- CoNSc3 [Pm-3m]: DFT (r2SCAN) (remark: without LO-TO splitting) top optical phonon 458 cm⁻¹
- AuFRaSe [P4/nmm]: PET-MAD-S 1.6 (machine-learned potential) lowest optical phonon at the zone centre (negative if imaginary) -54.00 cm⁻¹
- AgAuGeTe4Zn [I-4]: hybrid DFT (HSE06) theoretical band gap 0.5 eV
- AsCd4I2Sb [I-4]: DFT-PBEsol (remark: doubtful) mean electronic relative permittivity 8.767, long-wavelength refractive index (mean over directions) 2.961
- LiPtScSi [F-43m]: SevenNet-l3i5 (machine-learned potential) lowest optical phonon at the zone centre (negative if imaginary) 140.2 cm⁻¹
- CuNO3 [R-3c]: DFT-PBEsol volume 10 Å³ per atom
- L12 CoPt3, biaxially strained by -1.5% in the (001) plane: r²SCAN+rVV10 net moment 0.8 μB per atom [experiment: unstrained Co0.25Pt0.75 (Pm-3m): saturation moment per atom = 0.61 μB]
- Al8Cu2RhTi [P422]: PET-OMat-S (machine-learned potential) energy of formation -0.2 eV per atom
- BaTa2O6 [Pbam]: DFT (r2SCAN) lowest optical phonon at the zone centre (negative if imaginary) 51.37 cm⁻¹
- Cd3Te4Zn [P3m1]: LMBJ theoretical smallest direct gap 1.775 eV
- Ba2CuZn [P4/mmm]: DFT (r2SCAN) energy of formation 0.0 eV per atom
- BaMgTe2 [R3m]: DFT (r2SCAN) lowest optical phonon at the zone centre (negative if imaginary) 71.69 cm⁻¹, mean lattice thermal conductivity at 300 K 1.450 W/(m K), lattice thermal conductivity across the c axis at 300 K 1.280 W/(m K), lattice thermal conductivity along the c axis at 300 K 1.790 W/(m K), mean lattice thermal conductivity at 300 K with a single isotope of each element 1.459 W/(m K)
- LaMgNi2Zn2 [P-3m1]: rSCAN density of states within about 0.2 eV of the Fermi level 0.456 states/eV per atom
- MgSe [R3m], uniaxial [1-100] strain of +3%, laterally clamped: PET-MAD-S 1.6 (machine-learned potential) energy relative to the unstrained cell 5.239 meV/atom, uniaxial stress, positive in tension 2.102 GPa
- Ag5In [C2/m]: DFT-PBEsol bulk modulus 110 GPa
- Ag2Pd2Zn [I4/mmm]: DFT-PBEsol lowest optical phonon at the zone centre (negative if imaginary) 90.71 cm⁻¹